With r2SCAN+rVV10, we obtain for InZnPbBr₅ (space group C2/c) an avg. Bader charge (Pb) of 1.21 e, an avg. Bader charge (Zn) of 1.04 e, an avg. Bader charge (In) of 0.77 e and an avg. Bader charge (Br) of -0.61 e.
With DFT (r2SCAN), we obtain for Fe₂HfP₂ (space group I4/mmm) a cell volume per atom of 12 A^3/atom.
Calculations on Pd5PtCu6 (space group Cmmm) with DFT (r2SCAN) yield a cell volume per atom of 13 A^3/atom.
With DFT (r2SCAN), we obtain for MgNiGa (space group Imma) a worst-axis resistivity scaling figure of merit ρ_0 × λ of 24.9 ×10⁻¹⁶ Ω m².
In the lab, SbO2 (Pna21) shows a band gap of 3.26 eV (powder, UV-vis absorption at room temperature). With hybrid DFT (HSE06), we obtain for alpha-SbO₂ a computed E_g^dir of 3.32 eV, a computed electronic band gap E_g with SOC included of 3.28 eV and a computed smallest direct gap including spin–orbit coupling (SOC) of 3.31 eV.
Calculations on Co₂Hf₂Mg (space group P4/mbm) with DFT (r2SCAN) yield an avg. Bader charge (Mg) of 1.47 e, an avg. Bader charge (Hf) of 1.17 e and an avg. Bader charge (Co) of -1.90 e.
Calculations on Ti3Mo2Zn (space group Cmmm) with DFT (r2SCAN) yield a D(E_F) of 0.83 per eV per atom.
With DFT (r2SCAN), we obtain for RhNi₂Sr₂ (space group Immm) a modulus of elasticity in shear of 28.9 GPa, an E of 75.2 GPa, a lateral contraction ratio ν of 0.30, a crystallographic density D_x of 6.35 g cm⁻³, a bulk modulus (K) of 60.9 GPa and a universal anisotropy index A^U of 0.92.
Calculations on In₃Pd₂La₂ (space group C2/m) with DFT (r2SCAN) yield a La 5d PDOS at E_F (states/eV/La atom) of 1.02, a La 4f PDOS at E_F (states/eV/La atom) of 0.099, a Pd 4d PDOS at E_F (states/eV/Pd atom) of 0.17, an In 5s PDOS at E_F (states/eV/In atom) of 0.056 and an In 5p PDOS at E_F (states/eV/In atom) of 0.44.
With r2SCAN+rVV10, we obtain for C₁₉H₃₀I₂N₅Rh (space group P1) an effective mass of electrons at an angle of 8° to the crystallographic c axis of 8.5 m0 and a m_e* at 19° from the (100) plane normal of 27 m0.
With DFT (r2SCAN), we obtain for Ba2In3GaAl4 (space group P-4m2) a D(E_F) of 0.22 per eV per atom.
With r2SCAN+rVV10, we obtain for PaPb₂K₃Te₆ (space group C2/m) a ⟨V_Bader⟩(K) of 22.7 Å3, a ⟨V_Bader⟩(Pb) of 27.9 Å3, a ⟨V_Bader⟩(Pa) of 22.5 Å3 and a ⟨V_Bader⟩(Te) of 49.3 Å3.